DFT results

* (110) zinc-blende ZnSe surface [F-43m], film 4.0 angstroms in thickness: DFT (PBE) valence band maximum below the vacuum level 5.75 eV; vs observed: ionisation energy 6.82 eV ((110) face)
* Y4SeSTe4 [Imm2], (100) surface, 8.9 Å film: DFT (r2SCAN) valence band maximum below the vacuum level 4.30 eV
* (100) SnSiO4 surface [Pmn21], film 4.4 angstroms in thickness: DFT (PBE) valence band maximum below the vacuum level 6.98 eV
* SiO2, (001)-oriented film, thickness: approx. 8 Å: DFT (r2SCAN) valence band maximum below the vacuum level 7.20 eV
* AsSbCl3I3 [P3], 2D sheet, layer number N = 1: DFT-LDA (remark: doubtful) valence band maximum below the vacuum level 6.98 eV
* (11-20) SnGe2SSe2 surface [P3m1], film 7.9 angstroms in thickness: WC valence band maximum below the vacuum level 4.82 eV
* (11-20) Ga2NP surface [P3m1], film 3.5 angstroms in thickness: r²SCAN+D4 valence band maximum below the vacuum level 5.73 eV
* (11-20) Ga2AsBi surface [R3m], film 10.5 angstroms in thickness: DFT-LDA valence band maximum below the vacuum level 4.55 eV
* CrAsS4, 2D sheet: hybrid DFT (HSE06) (remark: not the ground state) valence band maximum below the vacuum level 6.81 eV
* rutile VO2 [P42/mnm], (001) surface, 7.0 Å film: PBEsol+U (remark: doubtful) valence band maximum below the vacuum level 5.21 eV
* In3Se2S [Cm], 2D sheet, 2-layer-thick film: PBE+D3(BJ) valence band maximum below the vacuum level 5.76 eV
* (110) SrCaTe2 surface [P4/mmm], film 16.2 angstroms in thickness: DFT (r2SCAN) valence band maximum below the vacuum level 4.75 eV
* r-BN [R3m], 2D sheet, 3-layer-thick film: DFT-LDA (remark: doubtful) valence band maximum below the vacuum level 5.90 eV
* FeBr3 [R-3], 2D sheet, 2-layer-thick film: rev-vdW-DF2 valence band maximum below the vacuum level 6.55 eV
* (010) In2Al2N3As surface [Cm], film 8.8 angstroms in thickness: DFT (PBEsol) valence band maximum below the vacuum level 5.02 eV
* WSSe [P-3m1], 2D sheet, 3-layer-thick film: DFT (r2SCAN) (remark: doubtful) valence band maximum below the vacuum level 5.42 eV